monoclinic CuBe<sub>3</sub> (C2/m), -2% biaxial strain in the (010) plane | DFT (LDA) | volume 8 Å³ per atom
rhombohedral ZnMg<sub>6</sub>O<sub>7</sub> (R-3m), -0.75% biaxial strain in the (10-10) plane | DFT-PBEsol | volume 9 Å³ per atom
tetragonal CuSiSb<sub>2</sub> (P4/mmm) | DFT-PBEsol | energy of formation 0.4 eV per atom
monoclinic TaY<sub>2</sub>AsO<sub>8</sub> (Cm), -3% biaxial strain in the (100) plane | PW91 | theoretical band gap 2.9 eV
rock-salt LaSe (Fm-3m) | DFT (LDA) | density of states within about 0.2 eV of the Fermi level 0.608 states/eV per atom | mean Fermi velocity 6.704 10⁵ m/s
tetragonal ordered Hf<sub>0.4</sub>Zr<sub>0.6</sub>O<sub>2</sub> (I4/mmm), +3% biaxial strain in the (001) plane | DFT-PBE | strain normal to the (001) plane -0.946 %
simple cubic Sn | rev-vdW-DF2 | theoretical band gap 0.0 eV [measured: Sn (α, Fd-3m): band gap 0.0 eV (300 K)]
cubic TaGe (F-43m) | DFT-r2SCAN | energy of formation 1.0 eV per atom
stishovite (SiO<sub>2</sub>) (P4<sub>2</sub>/mnm) | AM05 | theoretical band gap 5.1 eV [measured: optical gap 8.75 eV (single crystal, 290 K, optical absorption threshold)]
Sn2TiS5Se (P3m1) | DFT (LDA) (remark: doubtful: it includes the strain energy of another functional's geometry) | energy of formation -0.7 eV per atom
monoclinic GeSi<sub>11</sub> (Cm), -2.4% biaxial strain in the (001) plane | GFN1-xTB (tight binding) | volume 22 Å³ per atom
orthorhombic NiCo<sub>5</sub>HfGe<sub>6</sub> (Cmm2), +2.25% uniaxial strain along [100] | SevenNet-l3i5 (machine-learned potential) | energy relative to the unstrained cell 3.245 meV/atom | uniaxial stress, positive in tension 3.453 GPa
beta-GaN | DFT (LDA) | mean electronic relative permittivity 5.731 | long-wavelength refractive index (mean over directions) 2.394 | birefringence (extraordinary less ordinary index) 0.000 [measured: electronic permittivity 5.35 (zinc blende, single crystal, 300 K), refractive index 2.3 (sphalerite, 298 K, average between LO phonon and gap (n infinity))]
orthorhombic MgLiF<sub>3</sub> (Cmcm) | DFT-PBE | hole mass (harmonic mean over directions) 2.215 m_e
rhombohedral WHf<sub>4</sub>C<sub>5</sub> (R-3m) | DFT-PBE | volume 12 Å³ per atom
L10 PdPt (P4/mmm), -1% biaxial strain in the (001) plane | vdW-DF-C09 (remark: without LO-TO splitting) | top optical phonon 213 cm⁻¹
monoclinic In<sub>3</sub>Ga<sub>3</sub>As<sub>2</sub>Sb<sub>4</sub> (Cm) | PBE+D3(BJ) | theoretical band gap 0.0 eV
rhombohedral ordered Ga<sub>0.5</sub>Al<sub>1.5</sub>O<sub>3</sub> (R3) | BLYP | volume 9 Å³ per atom
tetragonal Mn<sub>2</sub>HfSr<sub>3</sub>O<sub>9</sub> (P4mm) | LDA+U | density of states within about 0.4 eV of the Fermi level 0.332 states/eV per atom | largest spin moment on one atom 3.139 μB
Ga3AlSb4 (Cc) | SCAN (remark: doubtful: it includes the strain energy of another functional's geometry) | energy of formation -0.2 eV per atom
tetragonal ZrAlCN (P4/mmm), +1.5% biaxial strain in the (001) plane | DFT-PBEsol | strain normal to the (001) plane -1.018 %
monoclinic Ti<sub>3</sub>NbSi<sub>3</sub>Ge (Pm) | DFT-PBEsol | lattice constant a 4.403 Å | lattice constant b 3.582 Å | lattice constant c 7.530 Å | density 5.502 g/cm³ | mean distance to the nearest neighbour 2.577 Å | β of the conventional cell 90.78 °
cubic WSe<sub>3</sub> (Pm-3m) | rev-vdW-DF2 | volume 30 Å³ per atom
ordered Ge<sub>0.5</sub>Sn<sub>0.5</sub>SSe, atomically thin sheet, on the lattice of ZrSnS2Se2 | DFT-HSE06 | theoretical smallest direct gap 1.455 eV